crystal	space group	system	theory	remark	ε_inf	experimental value
Y3Ga5O12	#230	-	revPBE	-	4.18	electronic permittivity 3.72 (garnet)
MgNb2O6	Pbcn	-	DFT-PBE	-	4.86	-
chalcopyrite CdSiAs2	-	-	B3LYP	-	11.1	electronic permittivity 11.6 (in the basal plane)
NaCl-type LiI	-	-	r2SCANh	-	3.74	electronic permittivity 3.8
YAG (Y3Al5O12)	Ia-3d	on the r2SCAN+D4 structure	DFT (r2SCAN)	-	3.40	electronic permittivity 3.5 (garnet)
rock-salt CaS	#225	-	r2SCANh	-	4.41	-
BN	#216	-	BLYP	-	4.53	electronic permittivity 4.5 (cubic, 300 K)
geikielite (MgTiO3)	#148	-	DFT (r2SCAN)	-	4.38	-
green phase BaHo2CuO5	-	-	RPBE	-	6.17	-
rock-salt CaSe	Fm-3m	-	DFT-PBEsol	-	5.84	electronic permittivity 5.04 (rock-salt)
K2NiF4-type Sr2TiO4	-	-	DFT (r2SCAN)	-	4.54	electronic permittivity 4.5 (powder, infrared reflectivity fit)
double perovskite Ba2CoWO6	-	at the r2SCAN-D3 optimized geometry	hybrid DFT (HSE06)	on the structure from r²SCAN+D3	4.57	-
scheelite-type NaIO4	I41/a	on the r2SCAN+rVV10 structure	DFT (r2SCAN)	-	3.07	-
Ba(N3)2	P21/m	-	DFT-PBEsol	-	3.17	-
chalcopyrite-type ZnGeP2	-	-	hybrid DFT (HSE06)	-	9.63	electronic permittivity 10.07 (chalcopyrite)
AlSb	F-43m	on the r2SCAN+rVV10 structure	hybrid DFT (HSE06)	on the structure from r²SCAN+rVV10	9.95	electronic permittivity 9.88 (cubic)
monoclinic LaPO4	-	-	DFT-PBEsol	-	3.63	-
double perovskite Ba2MgWO6	-	-	DFT-PBE	-	4.52	-
Ca2ZnSi2O7	#113	lattice parameters and atomic positions from r2SCAN+rVV10	DFT (r2SCAN)	-	2.89	-
MnWO4	#13	-	RPBE	-	6.44	electronic permittivity 5.48 (monoclinic wolframite-type, single crystal, along b, 10 K, polarized infrared reflectivity)
KVO3	#57	structure relaxed with r2SCAN+D4	DFT (r2SCAN)	-	3.18	-
Cs2W3O9(TeO3)	P63	-	HSE06+D3	-	3.91	-
BeAlSiO4(OH)	P21/c	-	B3LYP	-	2.67	-
Be3Al2Si6O18 beryl	-	-	HSE06+D3	-	2.39	-